DFT results

GFN1-xTB (tight binding) gives ordered Sn$_{0.25}$Si$_{0.75}$C (space group Amm2) (under uniaxial strain of -1.6% in the [100] direction) a volume of 12 Å3/atom.
SevenNet-0+D3(BJ) (machine-learned potential) predicts that Hf$_{3}$S$_{4}$Se$_{2}$ (space group P-3m1) (biaxial ε$_{∥}$ = +1%, (0001) plane) has a volume of 22 Å3/atom.
DFT-PBEsol gives the tungsten molybdenum chromium carbide W$_{2}$MoCrC$_{4}$ (space group Pmm2) (biaxial ε$_{∥}$ = -1%, (001) plane) a volume of 10 Å3/atom.
WC predicts that LuTaO4 (space group Cmmm) has a volume of 13 Å3/atom. As measured, LuTaO4 (P2/c) has a volume of 11.92 Å³/atom (diffraction).
DFT-PBE gives the iron nickel oxide Fe$_{5}$NiO$_{8}$ (space group R-3m) (remark: not the ground state; doubtful) a volume of 10 Å3/atom.
Tersoff (force field) predicts that 4H-SiC (biaxial ε$_{∥}$ = +2.4%, (0001) plane) has a volume of 11 Å3/atom. In experiments on unstrained SiC (R3m), the volume is 10.36 Å³/atom (diffraction).
DFT-r2SCAN predicts that CoNi2Si6 (space group Immm) (at 2.5 GPa) has a volume of 13 Å3/atom.
rev-vdW-DF2 predicts that GeSc$_{4}$Te$_{7}$ (space group P-3m1) (biaxial ε$_{∥}$ = +1.6%, (0001) plane) has a volume of 30 Å3/atom.